Computed values

According to GGA-PBEsol, tetragonal RuNi₄Al₅ [P4/mmm] (under uniaxial strain of +1.5% in the [001] direction) has a cell volume per atom of 12.1 Å^3/atom.
According to r2SCAN+D3(BJ), hexagonal Nb₃VSe₈ [P6̄m2] has a magnetization M of 0.31 μB per atom.
According to MACE-MPA-0 (machine-learned potential), tetragonal MnNi₅Fe₂ [I4/mmm] (-2% equibiaxial strain in (001)) has a cell volume per atom of 11.2 Å^3/atom.
At the LC-ωPBE level, triclinic Cu₃AgSn₂S₄Se₂ [P1] shows a calculated band gap of 5.16 eV.
At the GGA-PBEsol level, La3CuHfS7 [P63] shows a volumetric mass density of 5.413 g/cm³, an avg. NN distance r_NN of 2.440 Å, a lattice parameter along the a axis of 10.20 Å, a unit cell dimension c of 6.014 Å and an average distance from the Hf site to its 4 nearest neighbors of 2.367 Å.
At the GGA-PBEsol level, rhombohedral Zn₇S₅SeTe [R3m] (under uniaxial strain of +1.5% in the [0001] direction) shows an energy difference ΔE with respect to the unstrained lattice of 1.563 meV/atom and a uniaxial stress σ (positive in tension) of 1.698 GPa.
At the SevenNet-l3i5 (machine-learned potential) level, Ba2ZnO2Cl2 [C2/m] shows an incompressibility of 34 GPa.
At the r2SCAN+rVV10 level, SnPt3S8 [C2/m] (remark: doubtful: it includes the strain energy of another functional's geometry) shows a ΔE_f of -0.55 eV per atom.
At the HSE06+D3(BJ) level, rhombohedral Te₃As₄ [R3̄m] (remark: doubtful: the k-mesh, or the interpolation on it, may be too coarse) shows a density of states N(E) averaged over approximately E_F ± 0.4 eV of 0.166 states/eV per atom.
At the r²SCAN level, orthorhombic Nb₃C₄ [Immm] shows a density of states N(E) averaged over approximately E_F ± 0.2 eV of 0.449 states/eV per atom, a Hill shear modulus of 104.4 GPa, a Young's modulus E in the Hill approximation of 276.9 GPa, a polycrystalline Poisson's ratio ν (Hill average) of 0.326, a longitudinal acoustic velocity (polycrystalline average) of 7.381 km s⁻¹ and a polycrystalline transverse sound velocity of 3.753 km s⁻¹.
According to GGA-PBEsol, BaIn4O7 [Pmmn] has a cell volume per atom of 15.8 Å^3/atom.
According to r2SCAN-L, PuAl3 [Pm-3m] (remark: not the ground state; doubtful) has a ΔE_f of -0.40 eV per atom. As measured, PuAl3 (9-layer polytype, R-3m) has a formation enthalpy of -0.4683 eV/atom (solution calorimetry).
According to optB88-vdW, rhombohedral Pd₃In₄ [R3̄m] has a calculated band gap of 0.00 eV.
According to r2SCAN+D3(BJ), tetragonal BaIn₂O₄ [I4/mmm] has a harmonic mean of the directional hole effective masses of 1.473 m_0, a Hill shear modulus of 51.62 GPa, a Young's modulus E in the Hill approximation of 135.2 GPa, a c11 of 194.4 GPa and a c12 of 43.67 GPa.
According to HSE06+BSE, orthorhombic MgSiN₂ [Pna2₁] (+1.6% [001] uniaxial strain, lateral dimensions fixed) has a BSE refractive index at 589 nm of 2.160.
At the PET-OMat-S (machine-learned potential) level, Cu3SbSe4 [I-42m] (+1% uniaxial strain along [001]) shows a cell volume per atom of 23.3 Å^3/atom. Experiment gives unstrained Cu3SbSe4 (I-42m) a volume of 22.59 Å³/atom (diffraction).